When B2 MgAu (space group Pm-3m) is calculated with DFT-PBEsol, the volume per atom is 17.3 Å^3/atom. Experiment gives it a volume of 17.48 Å³/atom (diffraction).
We ran DFT-PBEsol on Ga5AlP6 (space group Cm, monoclinic) (+2% biaxial strain parallel to (001)) and found that its direction-averaged hole mass mh (harmonic mean) is 0.226 m0, its energy relative to the unstrained structure is 9.051 meV/atom and its mean in-plane stress (negative in compression) is 3.617 GPa.
When PbNbO3 (space group Pm-3m, cubic) (at the lattice parameters of PbTiO3) is calculated with DFT-PBEsol, the calculated band gap Eg is 0.00 eV.
We ran LAK on LaPb2TaO6 (space group R3) (R3 order with 59% unlike pairs) (remark: doubtful: it includes the strain energy of another functional's geometry) and found that its energy difference ΔE with respect to the R-3 arrangement having 73% dissimilar-atom pairs is 21.99 meV/atom.